A neutral Y-on-Ru antisite (Y_Ru) in YRu2Ga2C in P4/mmm, tetragonal (24-atom supercell, referenced to the pure elements) was studied in hybrid DFT (HSE06) (remark: doubtful: it includes the strain energy of another functional's geometry), where its formation energy equals 2.45 eV.
Within r2SCANh, a F-on-O substitution (F_O) (next to 5 Li and 1 Ru) in Li3RuO4 in P2/c, monoclinic (sublattice concentration 1/16) is found to have a calculated widest band gap in the vicinity of the Fermi level of 1.558 eV, a calculated HOMO-LUMO gap of 1.558 eV, a net magnetic moment of the simulation cell (spin only) of 1 μ_B and a highest spin moment of any atom of 2.044 μ_B.
A neutral Al vacancy (V_Al) (site 3 of 3) in In3GaAl3As7 in Imm2, orthorhombic (calculated in a cell of 28 atoms) was studied in DFT-PBEsol, where its average outward movement of the atoms coordinating the defect site equals -0.355 Å and its largest displacement of a host atom equals 0.402 Å.
A slab cut parallel to the (010) plane of Y2CuTe (thickness ≈ 11 Å, indices referred to the ordered cell, S substituted for the outermost Te) was studied in DFT-PBEsol, where its average nearest-neighbour interatomic distance equals 2.718 Å, its thickness between the outermost atoms equals 8.095 Å and its distance from a substituent to the closest unsubstituted atom of the slab equals 2.716 Å.
Within DFT (r2SCAN), Co5RhNi5 in P1, triclinic is found to have a density of states within about 0.4 eV of the Fermi energy of 0.920 states/eV per atom, a spin polarization near the Fermi level of -68.77 %, a highest spin moment of any atom of 2.032 μ_B and a ΔE_mix vs. P-1 Rh6Ni5 and P-1 Co6Ni5 of -5.825 meV atom⁻¹.
A nanosheet of MoTe2 in P-6m2, hexagonal (2-layer) was studied in hybrid DFT (HSE06), where its calculated energy band gap equals 1.43 eV. As measured, MoTe2 (P63/mmc) has an optical gap of 1.1 eV (monolayer, direct).
A Mn-on-Bi substitution (Mn_Bi) in Mg4Ag5Bi in P4/mmm, tetragonal (sublattice concentration 1/4) was studied in DFT (r2SCAN), where its lattice parameter a equals 3.354 Å, its c-axis lattice parameter equals 16.83 Å, its mean dopant-site bond length (CN = 14) equals 3.184 Å and its change in cell volume per atom equals -2.045 %.
The (11-20) surface of CaZnOS in P63mc (5.6 Å film) was studied in HSEsol, where its calculated energy band gap equals 3.74 eV. In experiments on bulk CaZnOS (P63mc), the band gap is 3.7 eV (experimental value quoted from Sambrook et al. 2007).
Within DFT (r2SCAN), the (11-20) surface of TiTaCN in R3m, rhombohedral (film thickness 4.6 Å) is found to have a workfunction of 3.83 eV.
The (110) surface of VPd in P4/mmm, tetragonal (film thickness 7.5 Å) was studied in SevenNet-l3i5 (machine-learned potential), where its specific surface energy equals 1.95 J/m2.
A nanosheet of Sc2BiSbTe6 in Pm, monoclinic (2-layer) was studied in r2SCAN+D3(BJ) (remark: doubtful: the gap is so narrow that the bands may be crossed or inverted), where its calculated energy band gap equals 0.13 eV.
Within PET-OMAD-S (machine-learned potential), a neutral Sc vacancy (V_Sc) in Ba2ScPbO6 in Fm-3m, cubic (40-atom supercell, referenced to the pure elements) is found to have a formation energy of 14.00 eV.
Within MACE-MPA-0 (machine-learned potential), Cs2U2O6BrCl in Pm, monoclinic is found to have a transverse elastic wave velocity in the polycrystal of 1.337 km s⁻¹ and a Debye temperature (elastic) of 152.5 K.
Within DFT (r2SCAN), the (11-20) surface of V3CoNi2Si3 in P3m1, trigonal (film thickness 3.7 Å) (remark: doubtful) is found to have a density of states within about 0.2 eV of the Fermi energy of 0.619 states/eV per atom, a spin polarization near the Fermi level of 24.29 % and a highest spin moment of any atom of 2.062 μ_B.
Within DFT (r2SCAN), neutral interstitial O (O_i) in La4Te2SeS in P2/m, monoclinic (calculated in a cell of 32 atoms) is found to have a largest displacement of a host atom of 0.253 Å.
Ga substituting for C in B6C in R-3m (12.5% Ga) was studied in r2SCAN+SOC, where its density of states within about 0.4 eV of the Fermi energy equals 0.068 states/eV per atom.
P substituting for O (site 2 of 3) in MgO in Ibam (1 in 24) was studied in DFT (r2SCAN), where its lattice parameter a equals 6.195 Å, its b equals 21.55 Å, its c-axis lattice parameter equals 4.246 Å, its mean dopant-site bond length (CN = 5) equals 2.345 Å and its change in cell volume per atom equals 4.526 %.
Within DFT (r2SCAN), Ca4Ni4OF23 in P1, triclinic is found to have a lattice parameter a of 7.429 Å, a b of 7.447 Å and a c-axis lattice parameter of 7.473 Å.
Potassium incorporated on the rubidium sublattice (8-fold site) in Rb4CdCl6 in R-3c (1 out of 16) was studied in MN15, where its calculated widest band gap in the vicinity of the Fermi level equals 6.484 eV and its calculated HOMO-LUMO gap equals 6.484 eV.
Within r2SCAN+rVV10, Cu2ZnSiSSe3 in Cm, monoclinic is found to have an average electron effective mass of 0.15 m0.
The (001) surface of ScZrBi in P4/nmm, tetragonal (film thickness 7.9 Å) was studied in DFT (r2SCAN), where its specific surface energy equals 0.69 J/m2.
A Ni-on-As substitution (Ni_As) in AsOF in Cc, monoclinic (sublattice concentration 1/12) was studied in rVV10, where its net magnetic moment of the simulation cell (spin only) equals 3 μ_B and its highest spin moment of any atom equals 1.849 μ_B.
Within DFT-PBEsol, Ga8Al3 in C2/m is found to have a lowest optical phonon frequency at Γ (imaginary shown as negative) of 42.94 cm-1.
Ba3SrNb2O9 in P-3m1, trigonal was studied in hybrid DFT (HSE06), where its lattice parameter a equals 5.929 Å and its c-axis lattice parameter equals 7.705 Å.